{"formula": "SnSe3", "sg": "P2_1/m, no. 11", "case": "(100) face, d_slab = 16.8 Å", "xc": "MS1", "VBM depth below vacuum [eV]": 4.65}
{"formula": "YScRuAg", "sg": "P4mm, no. 99", "xc": "PET-OMat-S (machine-learned potential)", "enthalpy of formation [eV/atom]": -0.43}
{"formula": "CrAl12", "sg": "Im-3, no. 204", "case": "(001) face, d_slab = 3.7 Å", "xc": "rMS-RPBEl", "remark": "doubtful: it includes the strain energy of another functional's geometry", "surface energy γ [J/m2]": 1.13}
{"formula": "Sc2HfCu", "sg": "P4/mmm, no. 123", "xc": "WC", "mean density of states in a window of roughly ±0.2 eV centred on E_F [states/eV per atom]": 1.106, "mean magnitude of the group velocity on the Fermi surface [10⁵ m/s]": 2.652}
{"formula": "Ti2PdZn", "sg": "F-43m", "xc": "r2SCAN", "cell parameter a [Å]": 6.262}
{"formula": "NbAu2", "sg": "P6/mmm, no. 191", "case": "titanium replacing gold, sublattice concentration 1/18", "xc": "HISS", "remark": "doubtful", "total magnetization of the cell [μ_B]": 3.951}
{"formula": "SrCa2N2", "sg": "P-3m1, no. 164", "case": "(11-20) face, d_slab = 7.9 Å", "xc": "HSE06", "surface energy γ [J/m2]": 1.01}
{"formula": "Ta3Cr", "sg": "P4/mmm, no. 123", "case": "(110) face, d_slab = 4.5 Å", "xc": "r2SCAN", "surface energy γ [J/m2]": 2.73}
{"formula": "TaSn3S6Se2", "sg": "Pm, no. 6", "case": "free-standing 2D crystal, 1L", "xc": "r²SCAN-L", "remark": "doubtful", "work function Φ [eV]": 5.31}
{"formula": "Ti12PtIn3", "sg": "P4/mmm, no. 123", "case": "neutral titanium monovacancy (site 4 of 5), 32-atom host supercell", "xc": "HISS", "mean density of states in a window of roughly ±0.4 eV centred on E_F [states/eV per atom]": 0.786}
{"formula": "Pd2MnTe4", "sg": "I4_1/amd, no. 141", "case": "arsenic replacing tellurium, sublattice concentration 1/16", "xc": "HSE06", "mean density of states in a window of roughly ±0.4 eV centred on E_F [states/eV per atom]": 0.457, "degree of spin polarisation around E_F [%]": -13.58, "total magnetization of the cell [μ_B]": 15.63, "largest single-site spin moment (m_max) [μ_B]": 4.494}
{"formula": "NbNiAl2", "sg": "P4/mmm", "case": "(110) surface, 8.0 Å film", "xc": "r²SCAN+rVV10", "surface energy γ [J/m2]": 2.15}
{"formula": "NiAs-type MgTe", "sg": "P63/mmc", "case": "Re substituting for Mg, 1 in 18", "xc": "PBEsol", "total magnetization of the cell [μ_B]": 0.995, "largest single-site spin moment (m_max) [μ_B]": 0.778}
{"formula": "TaZn3", "sg": "P4/mmm, no. 123", "case": "copper replacing zinc (next to 4 Ta and 8 Zn), sublattice concentration 1/24", "xc": "r2SCAN", "energy of substitution [eV]": -0.21}
{"formula": "TaIr3", "sg": "R-3m", "xc": "r2SCAN", "mean density of states in a window of roughly ±0.4 eV centred on E_F [states/eV per atom]": 0.375}
{"formula": "La5Cu4Zn", "sg": "P4/mmm, no. 123", "xc": "MACE-MPA-0 (machine-learned potential)", "enthalpy of formation [eV/atom]": -0.18}
{"formula": "ordered Hf0.5Ti0.5Br3", "sg": "P-31m, no. 162", "case": "selenium replacing bromine, 16.7% Se substitution", "xc": "SCAN", "mean density of states in a window of roughly ±0.4 eV centred on E_F [states/eV per atom]": 0.078, "degree of spin polarisation around E_F [%]": 40.22, "total magnetization of the cell [μ_B]": 1, "largest single-site spin moment (m_max) [μ_B]": 0.790}
{"formula": "Mg4YPt2", "sg": "P4_2/mnm, no. 136", "case": "(001) face, d_slab = 6.7 Å", "xc": "r2SCAN", "average nearest-neighbor distance [Å]": 2.672, "slab thickness d between the centres of the outermost atoms [Å]": 4.469, "shortest interatomic distance d_min [Å]": 2.573}
{"formula": "ordered GaTe0.375Se0.625", "sg": "P3m1, no. 156", "xc": "r²SCAN+D3(BJ)", "cell parameter a [Å]": 3.880, "length of lattice vector c [Å]": 32.73}
{"formula": "BiSb3SeTe5", "case": "free-standing 2D crystal", "xc": "r2SCAN", "remark": "doubtful", "E_vac − E_CBM [eV]": 4.25}
{"formula": "Ti3O4", "sg": "Fmmm, no. 69", "xc": "v2-sregTM", "reflectance R at λ = 589 nm [%]": 80.51, "refractive index at 589 nm": 0.590, "extinction coefficient k at 589 nm": 3.095, "refractive index at 193 nm": 2.427, "extinction coefficient k at 193 nm": 0.708}
{"formula": "MoSi2-type Au2Al", "sg": "I4/mmm", "case": "Mg substituting for Al, 1 in 9", "xc": "r2SCAN", "energy of substitution [eV]": -0.59}
{"formula": "TaOI2", "sg": "C2/m, no. 12", "expt.": "a = 15.305, b = 3.863, c = 7.467 Å (single crystal, single-crystal X-ray diffraction, on the paper's own axes)", "xc": "HSE06+D3", "cell parameter a [Å]": 15.86, "lattice parameter b [Å]": 3.863, "length of lattice vector c [Å]": 7.441, "density [g cm⁻³]": 6.810, "average nearest-neighbor distance [Å]": 2.375, "β angle of the conventional unit cell [degrees]": 105.3}
{"formula": "Zr2Pt2AlBi", "sg": "Fdd2, no. 43", "case": "gold replacing platinum, sublattice concentration 1/8", "xc": "TM", "calculated largest gap near E_F [eV]": 0.835, "calculated electronic gap between occupied and empty levels [eV]": 0.000}
{"formula": "GeSi11C2", "sg": "R3m", "case": "N substituting for C (site 1 of 2), 1 in 6", "xc": "HSE06", "energy of substitution [eV]": -1.11}
{"formula": "YMn6Sn6 (Y166)", "sg": "P6/mmm, no. 191", "case": "iron replacing manganese, sublattice concentration 1/18", "xc": "PBEsol", "mean density of states in a window of roughly ±0.4 eV centred on E_F [states/eV per atom]": 0.566, "degree of spin polarisation around E_F [%]": -11.85, "total magnetization of the cell [μ_B]": 37.24, "largest single-site spin moment (m_max) [μ_B]": 2.337}
{"formula": "RbCdIrCl6", "sg": "P312, no. 149", "case": "(11-20) face, d_slab = 9.8 Å", "xc": "r2SCAN", "E_vac − E_CBM [eV]": 5.24}
{"formula": "ordered Mg0.5Hg0.5Te", "sg": "Pmn2_1, no. 31", "xc": "PBEsol", "CBM effective mass [m0]": 0.07}
{"formula": "Hf4Cu11Ni", "sg": "Cm, no. 8", "xc": "PET-OMat-S (machine-learned potential)", "Voigt–Reuss–Hill shear modulus [GPa]": 47.29, "Hill Young's modulus E_H [GPa]": 127.3, "maximum zone-centre vibrational frequency of the computational cell [cm-1]": 218.1, "enthalpy of mixing ΔH_mix from the Pmmn end members HfNi3 and HfCu3 [meV per atom]": -1.261, "Hill-averaged Poisson ratio": 0.346, "longitudinal wave velocity of the polycrystalline aggregate [km/s]": 4.301}
{"formula": "Rh2O3(II)-type gallium(III) oxide", "case": "(010) face, d_slab = 5.0 Å", "xc": "HSE06", "surface energy γ [J/m2]": 1.46}
{"formula": "In6AlPSb6", "sg": "P1, no. 1", "case": "neutral antimony monovacancy (site 6 of 6), 28-atom host supercell", "xc": "r²SCAN+D3(BJ)", "calculated electronic gap between occupied and empty levels [eV]": 0.000}
{"formula": "wurtzite GaN", "sg": "P63mc", "case": "Cu substituting for Ga, 1 in 18", "expt.": "undoped GaN (wurtzite, P63mc): band gap = 3.4 eV (at Γ)", "xc": "r2SCAN", "calculated largest gap near E_F [eV]": 1.528, "calculated electronic gap between occupied and empty levels [eV]": 0.000}